First-principles data

## GeSe2Ta in P-6m2, No. 187
DFT-r2SCAN results
ΔEf: -0.48 eV atom⁻¹

## CrSi2 in Fddd, +3% biaxial strain in the (001) plane
revM06 results
calculated energy band gap: 2.18 eV
experiment: unstrained CrSi2 (hexagonal C40, P6222): band gap 0.4 eV (quoted from earlier experiments)

## In2AlN3 in P3m1, -0.5% uniaxial strain along [0001]
AM05 results
energy difference ΔE with respect to the unstrained lattice: 0.312 meV per atom
axial stress under uniaxial loading (tensile positive): -1.334 GPa

## AlGaScZn in Pmmm, No. 47
HISS results
remark: without LO-TO splitting
top zone-centre optical mode: 329 cm^-1

## AcF2I in P-3m1, No. 164, -1.6% axial strain in the [1-100] direction
HISS results
calculated energy band gap: 5.74 eV

## wurtzite magnesium telluride, at p = 4 GPa
DFT-r2SCAN results
lowest ω_opt(Γ) (< 0 if imaginary): 32.38 cm^-1
κl,avg (300 K): 6.502 W m⁻¹ K⁻¹
κ_lat ⊥ c at 300 K: 6.040 W m⁻¹ K⁻¹
lattice thermal conductivity κL along c at 300 K: 7.426 W m⁻¹ K⁻¹
orientation-averaged phonon thermal conductivity at 300 K for isotopically pure material: 6.715 W m⁻¹ K⁻¹

## SrSnS3 in Pnma, on the lattice of CaSnS3
DFT-r2SCAN results
lowest ω_opt(Γ) (< 0 if imaginary): 55.70 cm^-1
direction-averaged optical dielectric constant: 8.026
static refractive index n(0) averaged over directions: 2.833

## sulvanite-type Cu3VTe4 in P-43m
DFT-HSE06 results
calculated energy band gap: 1.17 eV

## MgPd2Sr in R-3m, No. 166
HISS results
calculated energy band gap: 0.00 eV

## CuHg2GaSeS3 in P1
PET-OMAD-S (machine-learned potential) results
Hill-averaged shear modulus GH: 21.33 GPa
Young's modulus (Voigt–Reuss–Hill average): 57.72 GPa
maximum phonon frequency at Γ (simulation cell): 327.2 cm^-1
mixing enthalpy with respect to I-4 CuHg2GaSe4 and I-4 CuHg2GaS4: 2.259 meV per atom
νH: 0.353
polycrystalline longitudinal elastic wave velocity vl: 3.766 km s⁻¹

## BeHgS2 in P-4m2, No. 115, -1.5% axial strain in the [001] direction
DFT-PBEsol results
energy difference ΔE with respect to the unstrained lattice: 0.889 meV per atom
axial stress under uniaxial loading (tensile positive): -0.950 GPa

## BaMgSe4Sn in P4/nbm, No. 125, in the BaMgTiSe4 lattice
DFT-PBEsol results
remark: without LO-TO splitting
top zone-centre optical mode: 333 cm^-1

## Ba2S2Te2Ti in I4/mmm, No. 139, in the Ba2ZrS2Te2 lattice
r2SCAN-L results
calculated energy band gap: 0.00 eV

## AgCa2InSe4 in I-42m, No. 121
DFT-r2SCAN results
lowest ω_opt(Γ) (< 0 if imaginary): 37.43 cm^-1

## AgAuMg2Sr in Fmm2, No. 42
SCAN+rVV10 results
D(E) averaged from about 0.4 eV below to about 0.4 eV above EF: 0.464 states/eV per atom

## I3RbV in P63/mmc, No. 194
DFT-HSE06 results
remark: not the ground state
calculated energy band gap: 3.35 eV

## Co2SbAsS2 in P21
MS1 results
directionally averaged hole effective mass (harmonic mean): 0.443 m0
mixing enthalpy with respect to Pca21 CoAsS and Pca21 CoSbS: 22.68 meV per atom

## Mn3NPt in P-4m2, No. 115
DFT-HSE06 results
D(E) averaged from about 0.4 eV below to about 0.4 eV above EF: 0.213 states/eV per atom
largest on-site spin moment: 3.871 μ_B

## Co3MoTi4 in P4/mmm, No. 123
HSE12 results
D(E) averaged from about 0.2 eV below to about 0.2 eV above EF: 0.552 states/eV per atom

## InSc2Te2Y in P4mm, No. 99
DFT-HSE06 results
volume: 26.5 Å³/atom

## Au3PS4 in Pmn21
MACE-MPA-0 (machine-learned potential) results
remark: doubtful: it relaxed to a cell whose proportions differ from the given one's by over 8%
lowest ω_opt(Γ) (< 0 if imaginary): -28.70 cm^-1

## PtS2Se2Ti in P-3m1, No. 164, at p = 4.5 GPa
r2SCAN+D3(BJ) results
remark: without LO-TO splitting
top zone-centre optical mode: 359 cm^-1

## B2F8V in C2/m, No. 12
rVV10 results
Hill-averaged shear modulus GH: 8.40 GPa
Young's modulus (Voigt–Reuss–Hill average): 21.79 GPa
largest on-site spin moment: 2.416 μ_B
νH: 0.296

## silicon phosphide (SiP) in P-3m1, No. 164, -1% biaxial strain parallel to (0001)
HSE06+D3(BJ) results
calculated lowest direct band-gap energy E_dir: 2.775 eV
experiment: unstrained SiP (Cmc21): band gap 1.71 eV